We ran GGA-PBE on griceite (LiF) and found that its theoretical Eg^dir is 8.83 eV. When LiF (Fm-3m) is measured, the band gap is 13.6 eV (direct).

We ran GGA-PBE on CrTi3N4 [Pm-3m] and found that its maximum local magnetic moment is 2.02 μB, its saturation magnetization is 0.35 T, its absolute spin polarisation at the Fermi level is 4 % and its energy by which FM order is favored over the best competing order is 79 meV per magnetic atom.

When rhombohedral Ca₃FeO₄ [No. 166] is calculated with r²SCAN+U, the V/N is 12.7 Å^3/atom.

We ran r²SCAN on tetragonal LuOI [No. 129] and found that its ΔEf is -2.91 eV atom⁻¹.

We ran PBEsol+DMFT at 600 K, paramagnetic on MnF3 [P312] (double counting: following, kelvin: 600) and found that its largest PM-state long-lived site magnetic moment along one axis calculated with DMFT is 4.9 μB and its max. local √⟨m_z²⟩ (DMFT) is 4.89 μB.

When MnFeSb [P63mc] is calculated with r²SCAN, the crystal density is 7.82 g/cc, the decomposition energy ΔEd (compound minus competing phases) is 256 meV atom⁻¹, the atomization energy per atom is 3.38 eV atom⁻¹ and the electronic density of states at the Fermi level N(EF) is 0.29 per eV per atom.

When Li2MnCl5 [I4/m] is calculated with r²SCAN+U+rVV10, the crystal density is 2.51 g/cc.

When tetragonal Mn₂NiAuSn₂ [No. 115] is calculated with r²SCAN, the net magnetic moment μ is 1.34 Bohr magnetons per atom.

We ran r²SCAN on Li2AgF4 [C2/c] and found that its V/N is 10.9 Å^3/atom.

We ran r²SCAN+rVV10 on tetragonal RbLiS [No. 129] and found that its V/N is 23.1 Å^3/atom. In the lab, it shows a volume of 23.67 Å³/atom (diffraction).

We ran HSE on tetragonal Cu₂MgO₂ [No. 92] and found that its theoretical band gap is 2.25 eV.

We ran r²SCAN on trigonal NaBiCd₂Se₄ [No. 164] and found that its ΔEf is -0.77 eV atom⁻¹.